Simulation summary

At the DFT-r2SCAN level, SrSi$_2$ (strontium disilicide) (space group P-3m1) (remark: metallic, and in good metals electrons carry most of the heat) shows an electronic thermal conductivity by Wiedemann Franz at 300 K of 29 W/(m K), a bulk over shear modulus of 1.52, a longitudinal sound speed of 5.78 km/s, a transverse sound speed of 3.43 km/s, a mean sound speed of 3.79 km/s, a Debye temperature of 395 K and a minimum lattice thermal conductivity of 0.86 W/(m K). As measured, SrSi2 (P4332) has a mean speed of sound of 3.62 km/s (polycrystal, average speed of the Debye model) and a Debye temperature of 380 K (polycrystal, from elastic constants, quoted from Hashimoto et al.).

At the DFT-r2SCAN level, D024 TiPd3 (space group P63/mmc) (remark: metallic, and in good metals electrons carry most of the heat) shows an electronic thermal conductivity by Wiedemann Franz at 300 K of 20 W/(m K), a bulk over shear modulus of 2.23, a longitudinal sound speed of 5.54 km/s, a transverse sound speed of 2.94 km/s, a mean sound speed of 3.28 km/s, a Debye temperature of 398 K and a minimum lattice thermal conductivity of 1.1 W/(m K).

At the DFT-r2SCAN level, Ta$_3$Mo$_2$ (space group I4/mmm) (remark: metallic, and in good metals electrons carry most of the heat) shows an electronic thermal conductivity by Wiedemann Franz at 300 K of 73 W/(m K), a bulk over shear modulus of 3.65, a longitudinal sound speed of 4.66 km/s, a transverse sound speed of 2.09 km/s, a mean sound speed of 2.35 km/s, a Debye temperature of 273 K and a minimum lattice thermal conductivity of 0.75 W/(m K).

According to DFT-r2SCAN, SrPdAs (space group P6$_3$/mmc) (remark: metallic, and in good metals electrons carry most of the heat) has an electronic thermal conductivity by Wiedemann Franz at 300 K of 23 W/(m K), a bulk over shear modulus of 2.31, a longitudinal sound speed of 4.23 km/s, a transverse sound speed of 2.22 km/s, a mean sound speed of 2.48 km/s, a Debye temperature of 257 K and a minimum lattice thermal conductivity of 0.58 W/(m K).

At the DFT-r2SCAN level, NbO (niobium(II) oxide) (space group Pm-3m) (remark: metallic, and in good metals electrons carry most of the heat) shows an electronic thermal conductivity by Wiedemann Franz at 300 K of 40 W/(m K), a bulk over shear modulus of 1.65, a longitudinal sound speed of 8.07 km/s, a transverse sound speed of 4.67 km/s, a mean sound speed of 5.19 km/s, a Debye temperature of 665 K and a minimum lattice thermal conductivity of 1.8 W/(m K). When it is measured, the Debye temperature is 657 K (ordered defect NaCl, calorimetric, extrapolated to 0 K).

According to DFT-r2SCAN, ordered ScTe$_{0.5}$Se$_{0.5}$ (space group R3m) (remark: metallic, and in good metals electrons carry most of the heat) has an electronic thermal conductivity by Wiedemann Franz at 300 K of 9.0 W/(m K), a bulk over shear modulus of 1.67, a longitudinal sound speed of 5.09 km/s, a transverse sound speed of 2.93 km/s, a mean sound speed of 3.26 km/s, a Debye temperature of 343 K and a minimum lattice thermal conductivity of 0.76 W/(m K).

At the DFT-r2SCAN level, Ti$_3$GaB$_4$ (space group Pmmm) (remark: metallic, and in good metals electrons carry most of the heat) shows an electronic thermal conductivity by Wiedemann Franz at 300 K of 28 W/(m K), a bulk over shear modulus of 1.16, a longitudinal sound speed of 9.19 km/s, a transverse sound speed of 5.82 km/s, a mean sound speed of 6.40 km/s, a Debye temperature of 880 K and a minimum lattice thermal conductivity of 2.5 W/(m K).

According to DFT-r2SCAN, Ti$_3$CAs (space group Cmcm) (remark: metallic, and in good metals electrons carry most of the heat) has an electronic thermal conductivity by Wiedemann Franz at 300 K of 22 W/(m K), a bulk over shear modulus of 1.54, a longitudinal sound speed of 7.60 km/s, a transverse sound speed of 4.48 km/s, a mean sound speed of 4.97 km/s, a Debye temperature of 618 K and a minimum lattice thermal conductivity of 1.6 W/(m K).

At the DFT-r2SCAN level, TaNi$_6$Ga (space group P4/mmm) (remark: metallic, and in good metals electrons carry most of the heat) shows an electronic thermal conductivity by Wiedemann Franz at 300 K of 42 W/(m K), a bulk over shear modulus of 2.08, a longitudinal sound speed of 5.80 km/s, a transverse sound speed of 3.14 km/s, a mean sound speed of 3.50 km/s, a Debye temperature of 462 K and a minimum lattice thermal conductivity of 1.3 W/(m K).

According to DFT-r2SCAN, TbRu3B2 (terbium ruthenium boride) (space group P6/mmm, #191) (remark: metallic, and in good metals electrons carry most of the heat) has an electronic thermal conductivity by Wiedemann Franz at 300 K of 20 W/(m K), a bulk over shear modulus of 2.13, a longitudinal sound speed of 6.14 km/s, a transverse sound speed of 3.30 km/s, a mean sound speed of 3.68 km/s, a Debye temperature of 466 K and a minimum lattice thermal conductivity of 1.3 W/(m K).

At the DFT-r2SCAN level, Ti$_2$RhPtCu$_2$Al$_2$ (space group P-4m2) (remark: metallic, and in good metals electrons carry most of the heat) shows an electronic thermal conductivity by Wiedemann Franz at 300 K of 11 W/(m K), a bulk over shear modulus of 3.59, a longitudinal sound speed of 5.38 km/s, a transverse sound speed of 2.42 km/s, a mean sound speed of 2.73 km/s, a Debye temperature of 337 K and a minimum lattice thermal conductivity of 0.98 W/(m K).

At the DFT-r2SCAN level, Sc5Se2 (space group C2/c) (remark: metallic, and in good metals electrons carry most of the heat) shows an electronic thermal conductivity by Wiedemann Franz at 300 K of 2.7 W/(m K), a bulk over shear modulus of 2.68, a longitudinal sound speed of 5.02 km/s, a transverse sound speed of 2.51 km/s, a mean sound speed of 2.81 km/s, a Debye temperature of 299 K and a minimum lattice thermal conductivity of 0.71 W/(m K).

At the DFT-r2SCAN level, Zr$_4$AlN$_2$ (space group Cmcm) (remark: metallic, and in good metals electrons carry most of the heat) shows an electronic thermal conductivity by Wiedemann Franz at 300 K of 19 W/(m K), a bulk over shear modulus of 1.70, a longitudinal sound speed of 6.91 km/s, a transverse sound speed of 3.97 km/s, a mean sound speed of 4.41 km/s, a Debye temperature of 523 K and a minimum lattice thermal conductivity of 1.3 W/(m K).

At the DFT-r2SCAN level, Zr4RhGa (space group I422) (remark: metallic, and in good metals electrons carry most of the heat) shows an electronic thermal conductivity by Wiedemann Franz at 300 K of 10 W/(m K), a bulk over shear modulus of 3.30, a longitudinal sound speed of 4.86 km/s, a transverse sound speed of 2.26 km/s, a mean sound speed of 2.54 km/s, a Debye temperature of 279 K and a minimum lattice thermal conductivity of 0.71 W/(m K).

At the DFT-r2SCAN level, AcH$_2$ (actinium dihydride) (space group Fm-3m) (remark: metallic, and in good metals electrons carry most of the heat) shows an electronic thermal conductivity by Wiedemann Franz at 300 K of 37 W/(m K), a bulk over shear modulus of 1.72, a longitudinal sound speed of 3.70 km/s, a transverse sound speed of 2.12 km/s, a mean sound speed of 2.35 km/s, a Debye temperature of 271 K and a minimum lattice thermal conductivity of 0.66 W/(m K).

At the DFT-r2SCAN level, Rh2In2Sn (space group P-3m1) (remark: metallic, and in good metals electrons carry most of the heat) shows an electronic thermal conductivity by Wiedemann Franz at 300 K of 66 W/(m K), a bulk over shear modulus of 2.44, a longitudinal sound speed of 4.66 km/s, a transverse sound speed of 2.40 km/s, a mean sound speed of 2.69 km/s, a Debye temperature of 299 K and a minimum lattice thermal conductivity of 0.74 W/(m K).